{"formula": "Sc5Sn3", "sg": "P63/mcm", "xc": "r2SCAN+D4", "formation energy [eV/atom]": -0.78}
{"formula": "γ-nickel(II) orthosilicate", "lab value": "formation enthalpy = -328 kcal/mol (spinel, 298 K)", "xc": "DFT (PBEsol)", "formation energy [eV/atom]": -1.55}
{"formula": "Cs₂CdSn₃Se₈", "sg": "P2₁2₁2₁", "xc": "r2SCAN, corrected for spin-orbit coupling", "formation energy [eV/atom]": -0.80}
{"formula": "CsCl-type LuIr", "lab value": "formation enthalpy = -171 kJ/mol (298 K, high temperature calorimetry)", "xc": "DFT (PBEsol)", "formation energy [eV/atom]": -0.87}
{"formula": "cristobalite-type boron orthophosphate", "sg": "I-4", "xc": "r2SCAN+D3", "formation energy [eV/atom]": -2.50}
{"formula": "ZrPt", "sg": "Cmcm", "lab value": "formation enthalpy = -190 kJ/mol", "xc": "r2SCAN+D3", "formation energy [eV/atom]": -1.20}
{"formula": "rock-salt HfN", "sg": "Fm-3m", "lab value": "formation enthalpy = -369.3 kJ/mol (298 K)", "xc": "PBE0", "formation energy [eV/atom]": -1.74}
{"formula": "LiH", "sg": "Fm-3m", "lab value": "formation enthalpy = -91 kJ/mol (NaCl type, 298 K)", "xc": "PET-OMat (a learned potential that was trained on PBE), at its own relaxed structure and not DFT's", "formation energy [eV/atom]": -0.42}
{"formula": "zero-dimensional perovskite tetracesium lead hexabromide", "xc": "vdW-DF2", "formation energy [eV/atom]": -1.71}
{"formula": "CsCl-type ScAl", "xc": "r2SCAN+rVV10", "formation energy [eV/atom]": -0.48}
{"formula": "Tl₃AsS₄", "sg": "Pnma", "xc": "r2SCAN+rVV10, corrected for spin-orbit coupling", "formation energy [eV/atom]": -0.32}
{"formula": "BiO(IO3)", "sg": "Pca21", "xc": "HSEsol", "formation energy [eV/atom]": -0.72}
{"formula": "CsIO3", "sg": "R3m", "lab value": "CsIO3 (phase not stated): formation enthalpy = -526.3 kJ/mol (298 K)", "xc": "optB86b-vdW", "formation energy [eV/atom]": -1.10}
{"formula": "fluorite uranium(IV) oxide", "lab value": "formation enthalpy = -1084 kJ/mol, or -3.745 eV/atom (CaF2 type, 298 K)", "xc": "PBE+D3", "formation energy [eV/atom]": -3.24}
{"formula": "FeB-type LaSi", "sg": "Pnma", "lab value": "formation enthalpy = -130 kJ/mol (298 K)", "xc": "HSE06+D3", "formation energy [eV/atom]": -0.90}
{"formula": "Na2IrO3", "sg": "C2/m", "xc": "vdW-DF-cx", "formation energy [eV/atom]": -1.27}
{"formula": "copper(II) aluminate spinel", "lab value": "formation enthalpy = -2.6984 eV/atom (298 K)", "xc": "B3LYP", "formation energy [eV/atom]": -2.59}
{"formula": "Ni3S4", "sg": "Fd-3m", "lab value": "formation enthalpy = -301.2 kJ/mol (298 K)", "xc": "DFT (PBE)", "formation energy [eV/atom]": -0.39}
{"formula": "niobium(V) bromide", "sg": "P-1", "lab value": "NbBr5 (monoclinic): formation enthalpy = -556 kJ/mol (298 K)", "xc": "DFT (PBE)", "formation energy [eV/atom]": -0.90}
{"formula": "Sc5Ge3", "sg": "P63/mcm", "xc": "revTPSS", "formation energy [eV/atom]": -0.95}
{"formula": "titanium(III) oxide chloride", "sg": "Pmmn", "lab value": "formation enthalpy = -180 kcal/mol, or -2.6 eV/atom (298 K)", "xc": "optB88-vdW", "formation energy [eV/atom]": -2.59}
{"formula": "rutile NiF2", "sg": "P42/mnm", "lab value": "formation enthalpy = -651 kJ/mol (298 K, thermochemical tables)", "xc": "PBE+D3", "remark": "D3 may have made this false", "formation energy [eV/atom]": -1.68}
{"formula": "chromium trifluoride", "sg": "R-3c", "lab value": "formation enthalpy = -266 kcal/mol, or -2.88 eV/atom (298 K)", "xc": "revPBE", "formation energy [eV/atom]": -2.56}
{"formula": "Heusler Co2FeGe", "sg": "Fm-3m", "lab value": "formation enthalpy = -46 kJ/mol (give or take 0.022, at 298 K, by direct synthesis calorimetry)", "xc": "r2SCAN+rVV10", "formation energy [eV/atom]": -0.22}
{"formula": "double perovskite Cs₂TlAgBr₆", "xc": "vdW-DF3-opt2", "formation energy [eV/atom]": -1.06}
{"formula": "alpha-CoI2", "sg": "P-3m1", "lab value": "formation enthalpy = -21 kcal/mol (CdI2 type, 298 K)", "xc": "optB86b-vdW", "formation energy [eV/atom]": -0.01}
{"formula": "PtS", "sg": "P42/mmc", "lab value": "formation enthalpy = -81.6 kJ/mol (cooperite)", "xc": "hybrid DFT (HSE06)", "formation energy [eV/atom]": -0.62}
{"formula": "BaNd2ZnO5", "sg": "I4/mcm", "xc": "DFT (PBEsol)", "formation energy [eV/atom]": -2.83}
{"formula": "rutile ferrous fluoride", "sg": "P4₂/mnm", "lab value": "formation enthalpy = -705.8 kJ/mol (rutile type, 298 K)", "xc": "BEEF-vdW", "formation energy [eV/atom]": -2.12}
{"formula": "silver(I) iodate", "sg": "Pca2₁", "lab value": "formation enthalpy = -171.1 kJ/mol (298 K)", "xc": "RPBE", "formation energy [eV/atom]": -0.15}
{"formula": "AgGaTe2", "sg": "I-42d", "lab value": "formation enthalpy = -140.2 kJ/mol", "xc": "r2SCAN, corrected for spin-orbit coupling", "formation energy [eV/atom]": -0.33}
{"formula": "spinel MnV₂O₄", "xc": "r2SCAN+rVV10", "formation energy [eV/atom]": -2.52}